HISS predicts that D022 VAl3 (under biaxial strain of +1% in the (110) plane) (remark: without LO-TO splitting) has a highest optical phonon frequency at Γ of 415 cm⁻¹.
MEAM (force field) gives fcc Pt (uniaxially strained by +3% along [111], zero transverse strain) a strain-induced change in total energy of 14.74 meV atom⁻¹ and a uniaxial stress (tension positive) of 9.874 GPa.
rVV10 predicts that Hf2TiSe3S3 [P1] (at 1.5 GPa) (remark: without LO-TO splitting) has a highest optical phonon frequency at Γ of 310 cm⁻¹.
SevenNet-0 (machine-learned potential) predicts that MnHgS2 [P3m1] has an enthalpy of formation of -0.33 eV atom⁻¹.
DFT-r2SCAN gives MgCdHg2Se4 [I-42m] (-1.6% uniaxial strain along [100]) (remark: without LO-TO splitting) a highest optical phonon frequency at Γ of 276 cm⁻¹.
DFT-r2SCAN predicts that BeTe [P4_2/mnm] (+1% [110] uniaxial strain) has an avg. transverse strain εT of -0.297 %.
DFT-HSE06 gives SrSe4 [Cmmm] (remark: doubtful: it relaxed to a cell whose proportions differ from the given one's by over 8%) an enthalpy of formation of -0.70 eV atom⁻¹.
DFT-HSE06 gives NiSn [P63/mmc] (+1.5% uniaxial strain along [0001]) a volume of 17.0 Å^3/atom. When unstrained NiSn (P63/mmc) is measured, the volume is 18.18 Å³/atom (diffraction).